First-principles data

PBEsol+U predicts that an orthorhombic CoAuNa2O4(010) slab [Amm2] (3.6 Å film) (remark: not the ground state) has a magnetization M of 0.25 Bohr magnetons per atom.

r²SCAN predicts that a trigonal ScAcTeO6(11-20) slab [P312] (10.7 Å film) has an ionisation energy of 6.84 eV.

HSEsol gives a monoclinic IrSiTe(010) slab [P21/c] (9.4 Å film) a calculated bandgap of 0.40 eV.

MACE-MPA-0 (machine-learned potential) gives monoclinic Ni2TaTe3 [P21/m] (remark: doubtful: it includes the strain energy of another functional's geometry) a formation energy from the elements of -0.37 eV atom⁻¹.

HSE06 predicts that a neutral Pt vacancy in Sc4Pt2AgCu [R-3m] (32-atom cell) has a D(E) averaged from about 0.4 eV below to about 0.4 eV above E_F of 0.513 states/eV per atom.

r²SCAN gives a neutral Ta-on-Si antisite defect in langasite-type Ba3Fe3Si2TaO14 (46-atom cell, from the pure elements) (remark: not the ground state) an E_form of 0.85 eV.

r²SCAN gives the (11-20) surface of Zr3VIn2C2 [P3m1] (4.9 Å film) a calculated bandgap of 0.00 eV.

HSE06 gives a rhombohedral GaIn4As3Sb2(11-20) slab [R3m] (6.6 Å film) a calculated bandgap of 0.85 eV.

TM predicts that a neutral Hf-on-Ag antisite defect (site 2 of 2) in monoclinic HfAg2RbCsSe4 [P2] (36-atom cell) has a calculated largest gap near E_F of 1.410 eV and a calculated energy of the lowest unoccupied state relative to the highest occupied state of 0.043 eV.

MACE-MPA-0 (machine-learned potential) predicts that the (010) surface of GaTaO4 [Pbcn] (17.4 Å film) has a specific surface energy of 0.95 J/m^2.

r2SCAN+rVV10 predicts that Sc at the Ba position in 2H-barium nickelate (1 in 6) has a net spin magnetization integrated over the cell of 1 μ_B and a largest single-site spin moment (m_max) of 0.831 μ_B.

r²SCAN predicts that SrCaW2O8 [P2] has a longitudinal sound speed in the polycrystalline material of 4.620 km s⁻¹, an aggregate shear-wave velocity V_S of 2.429 km s⁻¹ and a Debye temperature (elastic) of 340.1 K.

LDA gives tetragonal Sn2CoFe [P4/mmm] a D(E) averaged from about 0.4 eV below to about 0.4 eV above E_F of 0.889 states/eV per atom, a spin polarization near E_F of -7.00 % and a largest single-site spin moment (m_max) of 1.141 μ_B.

r²SCAN gives triclinic Sc6As3PS2 [P-1] a D(E) averaged from about 0.4 eV below to about 0.4 eV above E_F of 0.297 states/eV per atom.

GGA-PBEsol predicts that Ga2BN2P [Imm2] has an atomic volume of 11.5 Å³/atom.

HSE03 gives hexagonal NbTa3C2N2 [P-6m2] a D(E) averaged from about 0.2 eV below to about 0.2 eV above E_F of 0.455 states/eV per atom.

rev-vdW-DF2 predicts that a neutral Nb-on-Sn antisite defect (site 2 of 2) in orthorhombic Sn2MoNbS8 [Pmm2] (24-atom cell, from the pure elements) (remark: doubtful: it includes the strain energy of another functional's geometry) has an E_form of -2.99 eV.

r²SCAN gives a tetragonal Ga2MoNb2(100) slab [P4/mbm] (10.1 Å film) a D(E) averaged from about 0.2 eV below to about 0.2 eV above E_F of 0.666 states/eV per atom.

HSE03 gives the (010) surface of CoPt5 [Cmmm] (11.6 Å film) (remark: doubtful: it includes the strain energy of another functional's geometry) a specific surface energy of 1.91 J/m^2.

r²SCAN gives a neutral K vacancy in tetragonal BiBa2KO [P4/mmm] (40-atom cell) a mean radial displacement of the defect's first coordination shell (positive outward) of 0.069 Å and a largest atomic shift in the host crystal of 0.153 Å.

r²SCAN gives a hexagonal InAg2Ca(10-10) slab [P63/mmc] (8.2 Å film) a specific surface energy of 0.97 J/m^2.

GGA-PBEsol predicts that tetragonal Zn4SSeTe2 [I-42m] has a cell parameter a of 5.798 Å, a c-axis lattice parameter of 11.53 Å, a ρ of 5.380 g cm⁻³, a mean nearest-neighbour (NN) spacing of 2.436 Å and an average nearest-neighbor distance around Te (CN = 4) of 2.592 Å.

ωB97X predicts that B substituting for Al in delafossite AgAlO2 [R-3m] (1 in 7) has a calculated largest gap near E_F of 7.448 eV and a calculated energy of the lowest unoccupied state relative to the highest occupied state of 7.448 eV. In the lab, undoped AgAlO2 (3-layer polytype, R-3m) shows a band gap of 3.2 eV (powder, diffuse reflectance).

r2SCAN+rVV10 gives a neutral Zn vacancy (next to 2 Ni and 7 Zn) in NiZn6 [Cmcm] (28-atom cell, Ni-rich) an E_form of 1.25 eV.